DFT results

Crystal  Symmetry  Case  Theory  Remark  Result  experimental value
Ni2AuCuN  P4/mmm  -  PBEsol+DMFT  -  calculated VBM–CBM gap 0.00 eV  -
MoCl₃  Pm3̄m  at 0.5 GPa  DFT-PBEsol  -  near-Fermi-level density of states (DOS, window half-width ≈ 0.2 eV) 1.139 states/eV per atom; average Fermi velocity 4.036 10⁵ m/s  -
Ta₂MoAl₇Co  Cm  -  vdW-DF-C09  doubtful: it includes the strain energy of another functional's geometry  formation energy per atom -0.22 eV/atom  -
Hf₂Si₂CGe₃  Cmm2  -  DFT (r2SCAN)  -  formation energy per atom 0.17 eV/atom  -
CTe₂  P4₂/mnm  at 2 GPa  rVV10  -  volume 30.5 Å³/atom  -
Ca4Hf3TiO11  Pm  on the lattice of Sr4Hf3TiO11  r2SCAN+rVV10  doubtful: the gap is so narrow that the bands may be crossed or inverted  calculated Eg^dir 0.389 eV  -
Ba₃Sb₂Si₂  Immm  -  DFT (r2SCAN)  -  formation energy per atom -0.70 eV/atom  -
MgAt₂  I4̄2d  -  hybrid DFT (HSE06)  -  bulk elastic modulus 5 GPa  -
V₃GaC  Cmcm  -  DFT-PBEsol  -  n(589 nm) 3.299; n(193 nm) 1.898  -
MnCo2Pb  Fm-3m  +1.5% uniaxial strain along [001]  SevenNet-0 (machine-learned potential)  -  volume 14.3 Å³/atom  -
Rb2PbHfSe4  P2/m  -  DFT (r2SCAN)  -  volume 30.5 Å³/atom  -
AlB2-type MoB₂  -  -  DFT-PBEsol  -  volume 8.6 Å³/atom  volume = 8.14 Å³/atom (diffraction)
FePt₅Zn₄  P4/mmm  -  rVV10  without LO-TO splitting  highest-frequency Γ mode without LO–TO splitting 239 cm^-1  -
PdInSn  P4mm  at 4 GPa  AM05  doubtful  near-Fermi-level density of states (DOS, window half-width ≈ 0.2 eV) 0.434 states/eV per atom  -
CoAg2AuIn2  P3m1  -  DFT (LDA)  -  calculated VBM–CBM gap 0.00 eV  -
HfNi₇  P6̄m2  -  DFT (r2SCAN)  -  net magnetic moment μ 0.27 μB per atom  -
ZrPt2S6  C2/m  -1.5% uniaxial strain along [010]  r2SCAN+D3(BJ)  -  strain energy 2.420 meV per atom; uniaxial normal stress (compression negative) -2.544 GPa  -
Ni₃Ag₇  C2/m  -  PET-OMat-S (machine-learned potential)  -  bulk elastic modulus 109 GPa  -
MgAgAlSe₃  Cm  -2% uniaxial strain along [010]  DFT-PBEsol  -  volume 24.7 Å³/atom  -
Re5Ga  Cmmm  -  optB88-vdW  -  near-Fermi-level density of states (DOS, window half-width ≈ 0.2 eV) 0.985 states/eV per atom  -
TaSn2Pt2S10  C2/m  -  rev-vdW-DF2  -  volume 20.7 Å³/atom  -
Ni₃P₂  P4̄m2  +3% uniaxial strain along [100], other dimensions held  DFT (LDA)  -  near-Fermi-level density of states (DOS, window half-width ≈ 0.2 eV) 0.760 states/eV per atom  -
Ba₂SnTe₃  P3̄m1  -  DFT (r2SCAN)  -  volume 40.2 Å³/atom  -
δ-WN  P6̄m2  +4.5% uniaxial strain along [0001]  optB88-vdW  -  volume 10.5 Å³/atom  unstrained WN (P-6m2): volume = 10.23 Å³/atom (diffraction)
C₅H₅BrClN  Pca2₁  -  rVV10  -  lowest optical-branch frequency at the BZ center (negative for an imaginary mode) 19.81 cm^-1  -
AgZnGaS3  Cm  -  DFT (r2SCAN)  -  volume 20.8 Å³/atom  -
MnFe₄Ni₁₅  P4/mmm  -  SOGGA  -  net magnetic moment μ 1.21 μB per atom  -
KHCl₂  P2₁/m  -  r2SCAN+rVV10  -  volume 24.7 Å³/atom  -
C₆H₆N₂O₂Te  P1̄  at 1 GPa  PET-OMat-S+D3(BJ) (machine-learned potential)  -  lowest optical-branch frequency at the BZ center (negative for an imaginary mode) 55.70 cm^-1  -
TiV2NiSi2  R-3m  -1.5% biaxial strain in the (0001) plane  PET-OMat-S (machine-learned potential)  -  strain energy 3.043 meV per atom; mean in-plane stress σ∥ (positive = tensile) -2.174 GPa  -
LaCuZn₂Si  Imm2  -  mBEEF  doubtful: it includes the strain energy of another functional's geometry  formation energy per atom -0.44 eV/atom  -
ScNbF₈  Amm2  -  r2SCAN+D3(BJ)  -  energy at which optical absorption first reaches 10 per micrometre 5.513 eV; R at 589 nm 7.053 %; n(589 nm) 1.723; k at 589 nm 0.000; n(193 nm) 2.256; k at 193 nm 0.293  -